Formula	Space group	System	Theory	Computed band gap [eV]	experiment
SbSeCl	C2/m	2D sheet, 2-layer	HISS	1.91	-
RbNiInCl6	P312	-	PBEsol+DMFT	3.85	-
MoNb	Fd-3m	(001) facet, d_slab = 12.8 Å	DFT-HSE06	0.00	-
Ca2TiPb3O10	P-1	-	DFT-HSE06	1.93	-
CsLaSTe	R3m	(11-20) surface, 11.2 Å film	optB88-vdW	1.55	-
AlGa3BAs5	Cm	(010) facet, d_slab = 7.7 Å	DFT-HSE06	1.44	-
Li2SnO3	Cmc21	(100) surface, 15.1 Å film	DFT-PBEsol	2.24	-
Cs2CdAsH	P21/m	-	HLE17	1.95	-
Cs2Cd2SnTe4	C2/m	-	DFT-HSE06	1.48	-
AlB3P2As2	P3m1	-	DFT-PBEsol	0.00	-
Ba4Cd4P4BrCl3	R3m	-	HSE06+D3(BJ)	2.03	-
Ag2SnSe2Te	Cmc21	(010) surface, 11.3 Å film	DFT (LDA)	0.56	-
Al10Ru5Mn	I4mm	-	DFT-r2SCAN	0.00	-
CdCa2O3	-	(001) slab, ≈10-Å-thick layer, film plane {110} in the underlying cubic frame, outermost Ca exchanged for Sr	DFT-HSE06	2.22	-
Pt3Al3Ti2	Pmmn	-	r²SCAN+D3(BJ)	0.00	-
Sc2RhPd	P4/mmm	-	WC	0.00	-
SnHf8	I4/mmm	(101) facet, d_slab = 7.8 Å	DFT-PBEsol	0.00	-
SrAgZnSi2	I-4m2	(100) surface, 8.5 Å film	BLYP	0.00	-
double perovskite Ba2ScTaO6	Fm-3m	-	DFT-HSE06	4.67	band gap 4.66 eV (powder, diffuse reflectance)
PtCo3Rh	R3m	(11-20) facet, d_slab = 6.5 Å	DFT-r2SCAN	0.00	-
Cu2Pd5Hf	I4/mmm	(100) facet, d_slab = 10.0 Å	DFT-r2SCAN	0.00	-
ordered Si0.5Sn0.5	P4322	(001) facet, slab thickness 5.9 Å, H-passivated	vdW-DF-cx	1.91	-
TiVW	P4/nmm	-	MVS	0.00	-
Ti5S4	I4/m	(110) facet, d_slab = 13.2 Å	DFT-HSE06	0.00	-
AlGa3P2Sb2	Pm	-	DFT-HSE06	0.61	-
GeSbTe3	R3m	sheet, 2 layers	r²SCAN-L	0.00	-
RuCr2V3	P4/mmm	(110) facet, d_slab = 4.1 Å	DFT-r2SCAN	0.00	-
ZrTiZn4Al10	P-1	-	DFT-HSE06	0.00	-
Ni2BaSi	Pmmn	-	DFT-r2SCAN	0.00	-
SnIn4Mg4	I4/mmm	(001) facet, d_slab = 6.6 Å	DFT-HSE06	0.00	-
Ni4K2Te3Se	Amm2	-	HISS	0.00	-
SnInI3	C2/m	(110) facet, d_slab = 4.3 Å	DFT-HSE06	3.21	-